Computed values

Q: What does a learned potential, Reuss's bound at 300 K, on a structure that the potential relaxed and DFT didn't give for ScPd [Pm-3m]?
A: The Reuss bulk modulus at 300 K by a learned potential is 119.5 GPa.

Q: What does Boltzmann equation in PET-MAD, on a structure that the potential relaxed and DFT didn't give for copper indium ditelluride (CuInTe₂) [#122] (temperature: 300)?
A: The share of the lattice thermal conductivity that is tunnelling between modes at 300 K by the Boltzmann equation in a learned potential is 1.61 %, the share of the heat-carrying phonons' scattering that is by four-phonon collisions at 300 K by the Boltzmann equation in a learned potential is 18.8 %, the free path beyond which half of the heat is carried at 300 K by the Boltzmann equation in a learned potential is 142.6 nm, the lattice thermal conductivity along a at 300 K by the Boltzmann equation in a learned potential is 8.72 W/(m K), the lattice thermal conductivity along b at 300 K by the Boltzmann equation in a learned potential is 8.72 W/(m K) and the lattice thermal conductivity along c at 300 K by the Boltzmann equation in a learned potential is 8.31 W/(m K).
Experimentally, it has a thermal conductivity of 4.4 W/(m K) (polycrystal, 98% dense, 300 K, absolute steady-state method) and a thermal conductivity of 5.64 W/(m K) (polycrystal, 295 K, less the electrons' part, laser flash).

Q: What does r²SCAN+rVV10 give for ZnBe3Te4 [P-43m]?
A: The magnetic moment is 0.00 μB/atom.

Task: estimate the r²SCAN+rVV10 result for AsCuGa₂Se₂ [#119].
Answer: volume 21.9 Å³/atom

Q: What does HSE06 hybrid DFT give for Mg2CdN2 [I4/mmm]?
A: The theoretical least direct gap is 0.52 eV.

Q: What does r²SCAN+rVV10 give for In4PbBi3 [I4/mcm]?
A: The density is 9.23 g/cm³, the energy above competing phases is 53 meV/atom, the cohesive energy is 2.64 eV/atom and the states at Fermi level is 0.41 per eV per atom.

Q: What does HSE06 hybrid DFT give for ZnAl10O16 [R3m]?
A: The density is 3.93 g/cm³ and the energy above competing phases is 27 meV/atom.

Q: What does r²SCAN+rVV10 give for trihafnium tetranitride (Hf₃N₄) [#62]?
A: The volume is 12.0 Å³/atom.
As measured, Hf3N4 (I-43d) has a volume of 10.75 Å³/atom (diffraction).

Q: What does r²SCAN+rVV10 give for AsCdPSi [#9]?
A: The shear modulus is 38 GPa and the Young's modulus is 98 GPa.

Task: estimate the r2SCAN meta-GGA result for calcite-type scandium orthoborate.
Answer: theoretical band gap 4.81 eV

Q: What does Meep, on r²SCAN give for YOs2Si2 [I4/mmm]?
A: The wire-grid extinction ratio at 365 nm is 21.2 dB and the wire-grid transmittance at 365 nm is 67 %.

Q: What does r²SCAN, Reuss's bound at 300 K give for AgPm₂ [#123]?
A: The Reuss bulk modulus at 300 K by r2SCAN is 44.8 GPa.

Task: estimate the Boltzmann equation in PBEsol result for Ga₄GeSb₂Se [#121] (temperature: 300).
Answer: mean width of the phonons, as a share of their frequency, at 300 K by the Boltzmann equation in PBEsol 1.00 % and share of the lattice thermal conductivity that is tunnelling between modes at 300 K by the Boltzmann equation in PBEsol 1.11 %

Task: estimate the r²SCAN+rVV10 result for the (101̄0) facet of ClHOZn [#186].
Answer: ionization potential 6.94 eV

Q: What does r2SCAN meta-GGA give for the (001) facet of BNd₂Pd₄Rh₂ [#123]?
A: The surface energy is 1.72 J/m2.

Task: estimate the r2SCAN meta-GGA result for ordered ScSe₀.₇₅S₀.₂₅ [#166].
Answer: theoretical band gap 0.00 eV